CuGaSeS in P-4 by PET-MAD-S 1.6 (machine-learned potential) -> bulk modulus 70 GPa
lanthanum niobate in I4_1/amd, #141 by GGA-PBEsol -> bulk modulus 117 GPa [expt.: LaNbO4 (C2/c): bulk modulus = 111 GPa (high-pressure study to 3.3 GPa)]
Co2SnSeS2 in C2/m, #12 by GGA-PBEsol -> bulk modulus 86 GPa
Cd4S2SeTe in C2, #5 by Stillinger-Weber (force field) -> bulk modulus 53 GPa
Be4HgS2Te3 in R3m, #160 by PET-OMAD-S (machine-learned potential) -> bulk modulus 62 GPa
Pt3Si in Pm-3m, #221 by GGA-PBEsol -> bulk modulus 262 GPa
GaFe2La in P6_3/mmc, #194 by GGA-PBEsol -> bulk modulus 98 GPa
Ag2B2SSe3 in P1, #1, P1-type order, 50% pairs of dissimilar atoms by PET-OMat-S (machine-learned potential) -> bulk modulus 72 GPa